formula	space group	case	expt.	theory	remark	result
Bi$_{2}$CoY$_{6}$	P$\bar{6}$2m	-	-	r²SCAN	-	ratio of the second-greatest to the greatest of the three principal plasma energies 0.51; share of sunlight that a flat surface absorbs 53 %; transmittance of daylight through a film 200 nm thick 0.00 %; plasmonic quality −ε1/ε2 at 555 nm 0.00; reflectance at 555 nm 40 %; contrast of the reflectance between polarisations at 555 nm 2 points
Mg4Te3Se	P-43m	temperature: 300	-	r2SCAN+rVV10	-	lattice thermal conductivity along c at 300 K by the Boltzmann equation in r2SCAN 11.03 W/(m K)
Ge2TeS	P21/m	-	-	HSE	-	formation energy -0.1 eV per atom
GaRuHf	P$\bar{6}$2m	-	-	r²SCAN	-	density 11.73 g/cm³; energy above competing phases 63 meV/atom; cohesive energy 5.80 eV/atom; states at Fermi level 0.68 per eV per atom
Cd$_{3}$Cs$_{2}$Te$_{4}$(011) slab	Ibam	-	-	r2SCAN+rVV10	-	surface energy 0.3 J/m²
Cu$_{2}$SrO$_{2}$	I4$_{1}$/amd	compare: mixture	-	RPBE	-	volume in RPBE 15.85 Å³ per atom; formation energy in RPBE -1.271 eV per atom
SnMgNa$_{2}$Te$_{4}$	C2	-	-	r2SCAN+rVV10	-	bulk modulus 17 GPa
Mg2NiO3	C2/m	-	-	r2SCAN+U	-	calculated least direct gap 4.18 eV
AgSc$_{3}$O	I4/mcm	-	-	Boltzmann equation in r2SCAN	without scattering by electrons; metallic, and in good metals electrons carry most of the heat; the lattice part leaves out scattering by electrons, so may be too high	ratio of the best direction's lattice thermal conductivity to the worst's at 300 K by the Boltzmann equation in r2SCAN 1.18; lattice thermal conductivity in its worst direction at 300 K by the Boltzmann equation in r2SCAN 4.31 W/(m K); mean lattice thermal conductivity at 300 K by the Boltzmann equation in r2SCAN 4.57 W/(m K)
Pt$_{2}$CsTe$_{3}$	R$\bar{3}$m	-	-	r2SCAN+rVV10	-	shear modulus 15 GPa; Young's modulus 38 GPa
Fe$_{2}$La$_{2}$S$_{5}$	Cmc2$_{1}$	-	-	r²SCAN	-	largest atomic moment 3.39 μB; magnetisation 0.00 T; lead of parallel spins over the best other order -13 meV per magnetic atom
Bi$_{2}$BaO$_{4}$	C2/m	-	-	r2SCAN+rVV10	-	volume 19 Å³ per atom
MoLu$_{2}$O$_{6}$(221) slab	C2/c	-	-	r²SCAN	-	surface energy 0.9 J/m²
InZn$_{3}$Sc$_{4}$	R$\bar{3}$m	-	-	r²SCAN	-	shear modulus 45 GPa; Young's modulus 113 GPa
AgBaP	P6$_{3}$/mmc	-	-	PBEsol, with HSE06's band energies	-	weighted electron mobility, the mobility times the density-of-states mass to the power 3/2 110 cm²/(V s); electron mobility along c, where the crystal is tetragonal, trigonal or hexagonal 46 cm²/(V s); valley factor of the electrons 3.0
Zn2TiO4	P4322	(103) surface	-	r²SCAN	-	surface energy 1.2 J/m²
IrSrAs$_{2}$	Cmcm	-	-	r²SCAN	-	shear modulus 34 GPa; Young's modulus 91 GPa
GaHg$_{2}$AgSe$_{2}$S$_{2}$	Cm	-	-	HSE	-	calculated band gap 0.7 eV
Al$_{4}$IrCeSi$_{2}$	P4/mmm	-	-	r²SCAN	-	density 5.73 g/cm³; energy above competing phases -64 meV/atom; cohesive energy 5.05 eV/atom; states at Fermi level 0.31 per eV per atom
ZnMg$_{2}$As$_{2}$(10$\bar{1}$1) slab	P3m1	-	-	r²SCAN	-	surface energy 0.5 J/m²
CuPt-ordered Ga$_{0.5}$Al$_{0.5}$As	R3m	-	-	r2SCAN, of the electrons alone, at long wavelengths	-	birefringence 0.025; refractive index 3.117
Nb3SiC	Cmcm	-	-	r2SCAN with the coupling to phonons	-	Sommerfeld coefficient γ in r2SCAN, with any correction for spin-orbit coupling 7.52 mJ/(mol K²)
WFeBa$_{2}$O$_{6}$	Fm$\bar{3}$m	-	volume 13.46 Å³/atom (diffraction)	r²SCAN	-	volume 13 Å³ per atom
La3Au8Al3	C2/m	-	-	r²SCAN	-	formation energy -0.8 eV per atom
InAc$_{3}$S$_{6}$	Cmc2$_{1}$	-	-	r2SCAN+rVV10	-	formation energy -2.1 eV per atom
CaB$_{2}$C$_{6}$	Cmmm	-	-	r2SCAN+rVV10	-	net magnetic moment 0.0 μB per atom
MgNd$_{2}$	Cmcm	-	-	r²SCAN	-	shear modulus 20 GPa; Young's modulus 51 GPa
Mg5Se4S	Cmc21	-	-	HSE	-	calculated least direct gap 3.73 eV; density 3.05 g/cm³; energy above competing phases 5 meV/atom
Zn$_{15}$Nd$_{2}$Ge$_{2}$(12$\bar{3}$2) slab	R$\bar{3}$m	-	-	r²SCAN	-	surface energy 1.0 J/m²
NiZnF$_{6}$	R$\bar{3}$	-	-	r²SCAN	-	highest vibration at Γ, without the longitudinal shift 626 cm⁻¹; share of the strongest infrared line in the strength of all 49 %; strength of the strongest infrared line 955 km/mol per formula unit; strength per volume of all the infrared lines 22.26 km/mol per Å³; frequency of the strongest infrared line 624 cm⁻¹
Ba2YGaTe5	Cmc21	-	-	r2SCAN+rVV10	-	bulk modulus 33 GPa
SnHfO$_{4}$	Cmmm	-	-	r²SCAN	-	lattice thermal conductivity along a at 300 K by the Boltzmann equation in r2SCAN 25.27 W/(m K); lattice thermal conductivity along b at 300 K by the Boltzmann equation in r2SCAN 26.92 W/(m K); lattice thermal conductivity along c at 300 K by the Boltzmann equation in r2SCAN 46.49 W/(m K); free path beyond which half of the heat is carried at 300 K by the Boltzmann equation in r2SCAN 75.0 nm; mean lattice thermal conductivity with one isotope of each element at 300 K by the Boltzmann equation in r2SCAN 33.52 W/(m K); share of the heat-carrying phonons' scattering that is by four-phonon collisions at 300 K by the Boltzmann equation in r2SCAN 3.7 %